First-principles data

Calculations on PtIrGeSi (space group #31) with MACE-MPA-0 (machine-learned potential) yield a shear modulus (Hill average) of 73.39 GPa and a Young's modulus (Hill average) of 195.2 GPa. With r²SCAN, we obtain for a neutral Li interstitial defect (Liᵢ) in AlGa₂P₃ (space group #8) (supercell of 30 atoms) a largest shift of a host atom of 0.069 Å. Calculations on the PtIrSi₂ (010) surface (space group #26) (18.1 Å thin film) with optB88-vdW yield a work function of 4.79 eV. Calculations on Si₄Ge₃C (space group #215) with GFN1-xTB (tight binding) yield a longitudinal speed of sound in a polycrystal of 6.661 km/s, a transverse speed of sound in a polycrystal of 3.578 km/s and an elastic Debye temperature of 442.0 K. With r²SCAN, we obtain for the Al₂Ga₃Sb₅ (100) surface (space group #44) (4.3 Å thin film) an ionization energy of 5.16 eV. With PBEsol, we obtain for a slab model of the (0001) surface of Sb (thickness ≈ 15 Å, Bi substituted for the outermost Sb) a work function of 3.83 eV. Calculations on a neutral Se-on-Te antisite defect (SeTe) (next to 1 Se and 1 Te) in TeSe (space group #3) (supercell of 24 atoms) with HSE06 yield a theoretical widest gap near the Fermi level of 0.704 eV and a theoretical gap between filled and empty levels of 0.704 eV. In the lab, undoped Se0.5Te0.5 (alloy, P3121) shows an optical gap of 0.75 eV (approximate, nominal composition, optical absorption). Calculations on RbZnH3 (space group Pm-3m) with PBE yield a theoretical band gap of 0.00 eV. Calculations on a neutral W vacancy in 2H-WS2 (space group P63/mmc) (under +2.4% of biaxial strain in the (0001) plane, 24-atom cell) with LDA yield a theoretical gap between filled and empty levels of 0.000 eV. Calculations on chalcopyrite InCuS₂ (space group #122) with PET-MAD-S 1.6+D3(BJ) (machine-learned potential) yield a volume of 20.9 Å³/atom. In experiments on it, the volume is 21.20 Å³/atom (diffraction). Calculations on a sheet of In2Al2Se3Te3 with PBE (remark: doubtful) yield an ionization energy of 5.34 eV. Calculations on NiPtK₄H₄ (space group #123) with PBEsol (remark: doubtful: the gap is so narrow that the bands may be crossed or inverted) yield a theoretical band gap of 0.05 eV. With PBEsol, we obtain for Ge₂Si₂C (space group #8) a density of states within about 0.4 eV of the Fermi level of 0.160 states/eV per atom. Calculations on a slab model of the (0001) surface of Te (thickness ≈ 14 Å, S substituted for the outermost Te) with PBEsol yield a work function of 5.35 eV. Calculations on the face-centered cubic Li (001) surface (10.8 Å thin film) with PET-OMat-S (machine-learned potential) yield a surface energy of 0.44 J/m2. Calculations on B20 NiSi (space group #198) with LDA yield a density of states within about 0.2 eV of the Fermi level of 0.326 states/eV per atom. Calculations on the ilmenite-type TaLiO₃ (0001) surface (19.3 Å thin film) with PBE yield a surface energy of 0.21 J/m2. Calculations on a neutral Si-on-Ge antisite defect (SiGe) (site 4 of 4) in Ge₄Si (space group #74) (in the silicon-rich limit, using a cell of 30 atoms) with PBEsol yield a defect formation energy of 0.03 eV. With HSE06@PBE, we obtain for a sheet of 3R-MoSe2 (space group R3m) (2 layers) (remark: doubtful) an ionization energy of 5.25 eV. Calculations on the Na₃PN₂O₆ (010) surface (space group #44) (15.7 Å thin film) with HSE06@PBE yield an ionization energy of 6.50 eV. Calculations on Si incorporated on the Bi sublattice (SiBi) in a sheet of BiSbTe₃ (25% Si-doped) with HSE06 yield a theoretical widest gap near the Fermi level of 0.609 eV and a theoretical gap between filled and empty levels of 0.000 eV. With PBE, we obtain for TiZr₂HfSi₄ (space group #6) a lattice constant a of 6.892 Å, a lattice constant b of 3.763 Å, a lattice constant c of 10.45 Å, a density of 6.386 g/cm³, a mean distance to the nearest neighbour of 2.573 Å and a β of the conventional cell of 90.47 °. With vdW-DF-cx, we obtain for Ni₃Pt₂ (space group #12) (remark: doubtful: it includes the strain energy of another functional's geometry) an energy of formation of -0.05 eV/atom. Calculations on a neutral missing S atom (VS) (site 4 of 5) in Mo₂W₂S₅Se₃ (space group #156) (36-atom host supercell, chemical potentials taken from the elemental phases) with r2SCAN+rVV10 (remark: doubtful: it includes the strain energy of another functional's geometry) yield a defect formation energy of 3.61 eV.